Cs2HgCl4 [Pnma] by HSEsol → lattice parameter a 9.765 Å, b-axis lattice constant 7.493 Å, unit-cell edge length c 13.706 Å; vs lab value: a = 9.789, b = 7.541, c = 13.418 Å (diffraction, on the paper's own axes)
Ca3Fe2Si3O12 [Ia-3d] by HSEsol (remark: in its own antiferromagnetic order) → total magnetic moment per atom 0.00 Bohr magnetons per atom
rocksalt sodium iodide by LAK → volume 33.9 Å3/atom; vs lab value: volume = 33.90 Å³/atom (diffraction)
PbCuAsS3 [Pmn21] by DFT (PBEsol) → formation energy from the elements -0.33 eV/atom
rock-salt NaCl [Fm-3m] by vdW-DF2 → formation energy from the elements -2.12 eV/atom; vs lab value: formation enthalpy = -411 kJ/mol, or -2.13 eV/atom (298 K, thermochemical table)
trinickel phosphide [I-4] by revPBE → volume 11.2 Å3/atom; vs lab value: volume = 10.98 Å³/atom (diffraction)
NaCl-type ytterbium monosulfide by vdW-DF2 → volume 23.7 Å3/atom; vs lab value: volume = 22.87 Å³/atom (diffraction)
bismuth thiophosphate [Ibca] by DFT (r2SCAN) → volume 24.8 Å3/atom; vs lab value: volume = 24.13 Å³/atom (diffraction)
t-tellurium by BLYP → volume 46.8 Å3/atom; vs lab value: volume = 33.94 Å³/atom (diffraction)
rubidium hexafluorozirconate [P-3m1] by r2SCAN+rVV10 → cohesive energy per atom 5.15 eV/atom
PbCrO4 [P21/c] by optB86b-vdW → K_0 51 GPa; vs lab value: bulk modulus = 57 GPa (powder, 295 K, X-ray diffraction in a diamond cell)
gillespite I (BaFeSi4O10) by r2SCANh → calculated direct gap E_g^dir 3.67 eV